Simulation summary

InGaS3 in Cm, No. 8, +0.75% (010) biaxial strain; DFT (PBEsol); calculated energy band gap 0.94 eV [experimental value: unstrained InGaS3 (P61): band gap 2.73 eV (imaging spectroscopic ellipsometry)]
La3YO6 in P3m1, No. 156; revPBE; calculated energy band gap 3.95 eV
SnGeO2 in P4/nmm, No. 129, -1.5% (001) biaxial strain; HSE06@PBE; calculated energy band gap 1.05 eV
CsNa3S2 in C2/m; HSE06 hybrid DFT; calculated energy band gap 2.93 eV
PdMoTe4 in P-3m1, No. 164, under 2 GPa pressure; DFT-LDA; calculated energy band gap 0.00 eV
Sn3GeS4 in Cm, No. 8; PBE0; calculated energy band gap 1.46 eV [experimental value: Ge0.25Sn0.75S (Pnma): band gap 1.27 eV (nanostructure, diffuse reflectance)]
VNbO4 in Pmma; HSE06 hybrid DFT; calculated energy band gap 0.00 eV
InAlO3 in R32, No. 155; HSE06@PBE; calculated energy band gap 4.17 eV
Pb2HfTiO6 in Fm-3m, No. 225, +2.25% (001) biaxial strain, out-of-plane dimension fixed; GW (G0W0 from PBE); calculated energy band gap 2.51 eV
TiSi2O6 in C222, No. 21, under 4 GPa pressure; HSE03; calculated energy band gap 5.71 eV
MgO in Fm-3m, at 3 GPa; GW (G0W0 from PBE); calculated energy band gap 7.56 eV [experimental value: MgO (Fm-3m) at ambient pressure: band gap 7.7 eV (direct, optical)]
BaTi2HfO6 in P4/mmm, No. 123; HSE06 hybrid DFT; calculated energy band gap 0.00 eV